PBEsol gives Hf3Au5 (space group P4/mmm, No. 123) an atomic volume of 18.1 A^3/atom.

r²SCAN predicts that Ti4Ni (space group I4/m, No. 87) (remark: doubtful: the average over energy may be far from the value at the Fermi level itself, and can even change the other way) has a density of states within about 0.2 eV of the Fermi energy of 1.234 states/eV per atom.

MACE-MPA-0 (machine-learned potential) predicts that Nb2Co2GaP (space group I-42d, No. 122) has a bulk modulus of 167 GPa.

r²SCAN predicts that FeCo5Ga6 (space group Immm, No. 71) has a density of states within about 0.4 eV of the Fermi energy of 0.406 states/eV per atom.

HSE06 gives La3NbO7 (space group Cmcm, No. 63) a maximum first-shell bond length around oxygen of 2.430 angstrom.

r²SCAN predicts that AgCuIn2 (space group P-6m2, No. 187) has a density of states within about 0.2 eV of the Fermi energy of 0.314 states/eV per atom.

r²SCAN predicts that Ru6PtNi2 (space group P-3m1) (at 6 GPa) has a ΔV/V_0 of -1.972 %.

PBEsol predicts that Ag4Zn2SnSiO8 (space group P1, No. 1) has an atomic volume of 13.6 A^3/atom.

r²SCAN-L predicts that InY2Al4N7 (space group R3m, No. 160) has a CBM effective mass of 0.28 m_e.

PBEsol gives B2 AgSc (space group Pm-3m, No. 221) (+1% biaxial strain in (001), no Poisson relaxation) a calculated energy gap of 0.00 eV.

r²SCAN-L gives a two-dimensional (2D) nanosheet of HfZrTaS6 a density of states within about 0.2 eV of the Fermi energy of 0.354 states/eV per atom.

PET-OMat-S (machine-learned potential) gives Ti3VCrN5 (space group R3m, No. 160) ((0001) in-plane biaxial strain of -1%) a total energy per atom referenced to zero strain of 2.448 meV per atom and a direction-averaged in-plane stress σ_ip (positive for tension) of -4.150 GPa.

mBEEF predicts that BaCrS2 (space group P4/nmm, No. 129) (parallel spins) has a net magnetic moment μ of 1.00 μB/atom.

SCAN predicts that K2SI3Br3 (space group Fmm2, No. 42) has an atomic volume of 34.7 A^3/atom.

N12 gives Cd4MnS4Se (space group I-4) (spins alternating (001) planes) (remark: doubtful: it includes the strain energy of another functional's geometry) an energy referenced to the solution from a ferromagnetic initial guess of -8.99 meV per Mn atom.

SCAN+rVV10 gives Ti2ZrSiGe5 (space group C2) a density of states within about 0.2 eV of the Fermi energy of 0.421 states/eV per atom.

HSE06+BSE predicts that NaLiCa2I6 (space group R3) has an E_b (lowest direct exciton) of 0.569 eV and an index of refraction at 589 nm (excitons included) of 2.136.

PET-MAD-S 1.6 (machine-learned potential) predicts that LiCu2AgZrSe4 (space group P-42m, No. 111) (sheared by +3% between the [001] and [100] axes) has a total energy per atom referenced to zero strain of 0.724 meV per atom and a τ of 0.353 GPa.

r²SCAN predicts that fluorite-type SiO2 (space group Fm-3m) has a calculated E_g^dir of 2.675 eV. In the lab, SiO2 (P42/mnm) shows an optical gap of 8.75 eV (single crystal, 290 K, optical absorption threshold).

mBJ gives BaSr2Ti3O9 (space group P-3m1, No. 164) ((0001) in-plane biaxial strain of +1.6%) a CBM effective mass of 0.82 m_e.

HSE06 gives NaCl-type stannous selenide ((111) in-plane biaxial strain of +1.5%) a total energy per atom referenced to zero strain of 2.876 meV per atom and a direction-averaged in-plane stress σ_ip (positive for tension) of 1.131 GPa.

PBEsol gives Zn3Y2O6 (space group R3m, No. 160) an atomic volume of 13.6 A^3/atom.

PET-OMAD-S (machine-learned potential) predicts that ZnInAsTe (space group R3m, No. 160) has a bulk modulus of 50 GPa.

vdW-DF-C09 predicts that CdZn2HgSe3Te (space group Cc, No. 9) (remark: doubtful: it includes the strain energy of another functional's geometry) has an E_form of -0.39 eV atom⁻¹.